Computed values

SnSi7 [I-42m]; PET-MAD-S 1.6 (machine-learned potential); V/N: 22 Å3/atom
CdSiN2 [I-42d], +1.2% biaxial strain in the (001) plane; SOGGA; E_strained − E_unstrained: 2.040 meV/atom; mean in-plane stress σ∥ (positive = tensile): 2.353 GPa
In3Al2AsSb4 [R3m], -1.5% biaxial strain in the (0001) plane; SevenNet-l3i5 (machine-learned potential); V/N: 32 Å3/atom
Ba2AuP [Fm-3m]; TASK; theoretical direct band gap: 1.770 eV
AgCuIn2SeS3 [P1]; DFT-PBEsol (remark: doubtful: the gap is so narrow that the bands may be crossed or inverted); theoretical bandgap: 0.0 eV
GePb2Si2C4Sn [P1]; OFR2; theoretical direct band gap: 0.488 eV
γ-TiCu, +3% shear strain between [100] and [001]; HISS; lowest optical phonon frequency at Γ (imaginary shown as negative): 182.6 1/cm
LuPt3B [P4mm]; DFT-HSE06; ΔHf: -1.0 eV per atom
RbICl [Cm]; DFT-HSE06; ΔHf: -1.3 eV per atom
Rb4GaI5 [I4]; DFT-PBEsol; ΔHf: -1.4 eV per atom
Al3PAsSb [P3m1]; DFT-PBEsol; V/N: 24 Å3/atom
RuPtO4 [Cmmm], at 2 GPa; DFT-r2SCAN; V/N: 11 Å3/atom
Mg2ZnCdHf2O8 [Imm2]; r2SCAN+D3(BJ)-ATM; V/N: 12 Å3/atom
NbAsS [Immm]; rev-vdW-DF2; V/N: 18 Å3/atom
Hf2PtPd [P4/mmm]; DFT-PBEsol; resistivity–mean free path product in the basal plane: 7.085 10⁻¹⁶ Ω m²; ρλ product along [001]: 6.800 10⁻¹⁶ Ω m²
Cs2GeCl5Br [I4mm], +0.8% uniaxial strain along [110]; DFT-PBEsol; E_strained − E_unstrained: 0.076 meV/atom; σ_uniaxial (tensile > 0): 0.101 GPa
YNiGa [P-6m2]; DFT-HSE06; N(E) within ~0.2 eV of EF: 0.565 states/eV per atom; ⟨vF⟩: 5.945 10⁵ m/s
CsBrF2 [R-3m], -0.75% biaxial strain in the (0001) plane; r2SCAN+D3(BJ); E_strained − E_unstrained: 0.572 meV/atom; mean in-plane stress σ∥ (positive = tensile): -0.283 GPa
NiCuGaAl [F-43m]; GAM; K0: 133 GPa
ZrNiCuAl [F-43m]; DFT-PBEsol; V/N: 14 Å3/atom
ZnSnF6 [R-3]; DFT-HSE06; ΔHf: -2.2 eV per atom
SiS2 [P3_221]; r2SCAN+D3(BJ)-ATM; lowest optical phonon frequency at Γ (imaginary shown as negative): 67.41 1/cm; one-third of the trace of the high-frequency dielectric tensor: 5.484; directionally averaged long-wavelength refractive index: 2.342; birefringence (ne − no): 0.122
Ba2PdSe [R-3m]; DFT-PBEsol (remark: without LO-TO splitting); highest-frequency Γ mode without LO–TO splitting: 120 1/cm
WC-type MoN [P-6m2]; vdW-DF2; V/N: 11 Å3/atom; vs observed: MoN (P63mc): volume = 10.01 Å³/atom (diffraction)